DFT results

Formula	Space group	Method	Result	experiment
gadolinium orthoaluminate perovskite	#62	vdW-DF-cx	volume 10.4 A^3/atom	volume = 10.38 Å³/atom (295 K, diffraction)
blue vitriol (CuSO4·5H2O)	-	optB88-vdW	volume 8.6 A^3/atom	volume = 8.55 Å³/atom (295 K, diffraction)
gallium(III) nitride	-	BEEF-vdW	c33 346 GPa; c44 89.4 GPa; c66 106 GPa	C33 = 379 GPa (wurtzite), C44 = 105 GPa (wurtzite), C66 = 123 GPa (wurtzite, single crystal, bulk)
half-Heusler MnPtSn	#216	r²SCAN+rVV10, corrected for spin-orbit coupling	formation energy from the elements -0.53 eV per atom	-